niobium platinum sulfide (NbPt₃S₈) (P3̄m1), in the NbSn₃S₈ lattice by r2SCAN+rVV10 (remark: without LO-TO splitting) => highest zone-center phonon 329 cm-1
intermetallic ScPt₂In (P4/mmm) by DFT (PBEsol) (remark: without LO-TO splitting) => highest zone-center phonon 297 cm-1
Al₅P₂As₂Sb (R3m) by DFT (PBEsol) (remark: without LO-TO splitting) => highest zone-center phonon 444 cm-1
InVO4 (I41/a) by DFT (PBEsol) (remark: without LO-TO splitting) => highest zone-center phonon 814 cm-1 [observed: InVO4 (Cmcm): highest zone-centre phonon 918 cm⁻¹ (Raman)]
Hg₅SSe₄ (I4̄m2) by PET-MAD-S 1.6 (machine-learned potential) (remark: without LO-TO splitting) => highest zone-center phonon 217 cm-1
WPt2SSe5 (P3m1) by rVV10 (remark: without LO-TO splitting) => highest zone-center phonon 304 cm-1
RbLiTl₂BrCl₃ (Pm) by DFT (PBEsol) (remark: without LO-TO splitting) => highest zone-center phonon 347 cm-1
BeCu₂BrCl₃ (Cm), -2.4% (010) biaxial strain, out-of-plane dimension fixed by r2SCAN meta-GGA (remark: without LO-TO splitting) => highest zone-center phonon 553 cm-1
Hg₂SeTe (P3m1), uniaxial strain ε = +2.25% along [11̄00] by DFT (PBEsol) (remark: without LO-TO splitting) => highest zone-center phonon 165 cm-1
intermetallic Ag₄Zn₂InGa (Cmmm), uniaxial strain ε = -0.75% along [001] by r2SCAN meta-GGA (remark: without LO-TO splitting) => highest zone-center phonon 171 cm-1
zirconium titanium antimonide (ZrTiSb) (P4/nmm) by DFT (PBEsol) (remark: without LO-TO splitting) => highest zone-center phonon 309 cm-1
intermetallic Li₂Ga (Cmcm), uniaxial strain ε = +1% along [010] by HSE06 hybrid DFT (remark: without LO-TO splitting) => highest zone-center phonon 411 cm-1
SrSnF6 (Fm-3m) by DFT-LDA (remark: without LO-TO splitting) => highest zone-center phonon 624 cm-1
magnesium nitride (R3̄c), uniaxial strain ε = -1% along [0001] by DFT (PBEsol) (remark: without LO-TO splitting) => highest zone-center phonon 558 cm-1
Zr2PdBi3 (P-4m2), on the lattice of Zr2PdSb3 by HSE06 hybrid DFT (remark: without LO-TO splitting) => highest zone-center phonon 196 cm-1
bismuth fluoride (Cmcm) by r2SCAN+D3(BJ) (remark: without LO-TO splitting) => highest zone-center phonon 431 cm-1
Ti4IrAg (P4/mmm), at 8 GPa by HSE06 hybrid DFT (remark: without LO-TO splitting) => highest zone-center phonon 386 cm-1
Na₈SF₆ (R3̄) by HSE06 hybrid DFT (remark: without LO-TO splitting) => highest zone-center phonon 316 cm-1
AlGeP (R3m) by DFT (PBEsol) (remark: without LO-TO splitting) => highest zone-center phonon 430 cm-1
indium gallium aluminum phosphide (In₂GaAlP₄) (Pm), -3% [010] uniaxial strain, lateral dimensions fixed by PET-OMAD-S (machine-learned potential) (remark: without LO-TO splitting) => highest zone-center phonon 424 cm-1
La3CuGe3 (Imm2), -2% biaxial strain in the (001) plane by r2SCAN meta-GGA (remark: without LO-TO splitting) => highest zone-center phonon 239 cm-1
palladium platinum nickel silicide (PdPtNiSi₃) (R3m) by r2SCAN meta-GGA (remark: without LO-TO splitting) => highest zone-center phonon 387 cm-1
Sc₄SiSe₃ (I4/mmm), uniaxial strain ε = -1% along [100] by DFT (PBEsol) (remark: without LO-TO splitting) => highest zone-center phonon 359 cm-1
intermetallic Zr₆Ti₄AgPd (I4/mmm) by PET-MAD-S 1.6 (machine-learned potential) (remark: without LO-TO splitting) => highest zone-center phonon 213 cm-1